{"compound": "SrZrCu10", "space_group": "Pmmm", "system": "neutral Cu vacancy (VCu) (site 4 of 5), calculated in a cell of 24 atoms", "method": "DFT-HSE06", "DOS within ~0.4 eV of E_F [states/eV per atom]": 0.412}
{"compound": "Po3Bi2", "space_group": "R-3m", "system": "free-standing 2D crystal, 1-layer", "method": "HSEsol", "calculated lowest direct bandgap [eV]": 0.990}
{"compound": "CoNi2Sn4(110) surface", "space_group": "C2/m", "system": "t_film = 3.8 Å", "method": "WC", "electron work function [eV]": 4.34}
{"compound": "SrRhO6At", "space_group": "P312", "method": "PET-MAD-S 1.6 (machine-learned potential)", "elastic constant C44 [GPa]": 39.30, "Hill-averaged Poisson ratio": 0.318, "longitudinal acoustic velocity (polycrystalline average) [km/s]": 4.836, "transverse elastic wave velocity in the polycrystal [km/s]": 2.497, "θ_D from elastic constants [K]": 337.9}
{"compound": "Pd2Si", "space_group": "P31m", "system": "substitutional In impurity at the Pd site (InPd) (11-fold site), site fraction 1/18", "method": "DFT (LDA)", "remark": "doubtful: it includes the strain energy of another functional's geometry", "energy of substitution [eV]": 1.57}
{"compound": "Zr3Sb4", "space_group": "I4/mmm", "method": "r2SCAN+SOC", "DOS within ~0.4 eV of E_F [states/eV per atom]": 0.467}
{"compound": "ZrTi6Ge4(0001) surface", "space_group": "R-3m", "system": "t_film = 21.1 Å", "method": "HSE12s", "calculated band-gap energy [eV]": 0.00}
{"compound": "Al3PAs2(10-10) surface", "space_group": "P6_3mc", "system": "t_film = 10.3 Å", "method": "DFT-HSE06", "CBM depth below vacuum [eV]": 3.67}
{"compound": "In4Al3Sb7", "space_group": "Cm", "system": "substitutional S impurity at the Sb site (SSb) (site 7 of 7), site fraction 1/21", "method": "DFT-r2SCAN", "calculated occupied-unoccupied gap [eV]": 0.000}
{"compound": "Co2AlSi2", "space_group": "C2/m", "method": "DFT-r2SCAN", "mean atomic volume [Å³ per atom]": 12.0}
{"compound": "Te4O9", "space_group": "R-3", "method": "MACE-MPA-0 (machine-learned potential)", "remark": "doubtful: it includes the strain energy of another functional's geometry", "formation energy [eV per atom]": -1.14}
{"compound": "Zr3MnAl3Si2", "space_group": "P-62m", "method": "DFT-HSE06", "calculated band-gap energy [eV]": 0.00}
{"compound": "YVO4", "space_group": "C2/c", "system": "substitutional Nb impurity at the Y site (Nb_Y), site fraction 1/4", "method": "DFT-PBEsol", "remark": "doubtful: it relaxed to a cell whose proportions differ from the given one's by over 8%", "M_tot per cell [Bohr magnetons]": 2, "maximum atom-resolved spin moment [Bohr magnetons]": 0.456}
{"compound": "WPtAu", "space_group": "P4/nmm", "method": "DFT-r2SCAN", "DOS within ~0.2 eV of E_F [states/eV per atom]": 0.411}
{"compound": "Bi2OS2", "space_group": "P4/nmm", "method": "mTASK", "calculated width of the largest electronic gap close to E_F [eV]": 1.643, "calculated occupied-unoccupied gap [eV]": 1.643, "expt.": "band gap = 0.99 eV (tetragonal layered, CeOBiS2 type, powder, diffuse reflectance)"}
{"compound": "HfNbCSn", "space_group": "P-3m1", "method": "SG4", "remark": "doubtful: it includes the strain energy of another functional's geometry", "formation energy [eV per atom]": -0.73}
{"compound": "Ba2CaTeO6(110) surface", "space_group": "Fm-3m", "system": "t_film = 11.8 Å", "method": "DFT-r2SCAN", "valence band maximum below the vacuum level [eV]": 5.52}
{"compound": "DyY2PdIn5", "space_group": "Amm2", "method": "DFT-r2SCAN", "remark": "doubtful: the cells may be in different spin or electronic states, so their differences needn't come from the stated change", "formation energy [eV per atom]": -0.72}
{"compound": "In2GaAs2Sb", "space_group": "P-3m1", "system": "Al substituting for Ga, 1 in 4", "method": "DFT-r2SCAN", "lattice parameter a [angstrom]": 3.962, "unit cell dimension c [angstrom]": 10.25, "average distance from the dopant site to its 6 nearest neighbors [angstrom]": 2.687, "ΔV/V (per-atom volumes) [%]": -0.290}
{"compound": "Pd8AuSn2", "space_group": "Immm", "system": "(010) surface, 10.8 Å film", "method": "r2SCAN+rVV10", "calculated band-gap energy [eV]": 0.00}
{"compound": "LiYPo2(11-20) surface", "space_group": "R-3m", "system": "t_film = 13.1 Å", "method": "TASK", "CBM depth below vacuum [eV]": 2.82}
{"compound": "ordered CdS0.25Te0.75", "space_group": "Pmn2_1", "method": "DFT-PBEsol", "shear modulus (VRH average) [GPa]": 14.44, "Young's modulus (Voigt–Reuss–Hill average) [GPa]": 39.16, "Hill-averaged Poisson ratio": 0.356}
{"compound": "Ba3P2O8", "space_group": "R-3m", "method": "DFT-HSE06", "calculated width of the largest electronic gap close to E_F [eV]": 6.990, "calculated occupied-unoccupied gap [eV]": 6.990}
{"compound": "SrZn2As2", "space_group": "I4/mmm", "method": "DFT-HSE06", "lattice parameter a [angstrom]": 4.052, "unit cell dimension c [angstrom]": 13.41, "density [g cm⁻³]": 5.554, "mean distance to the closest neighbouring atom [angstrom]": 2.729, "separation of the closest pair of atoms [angstrom]": 2.569}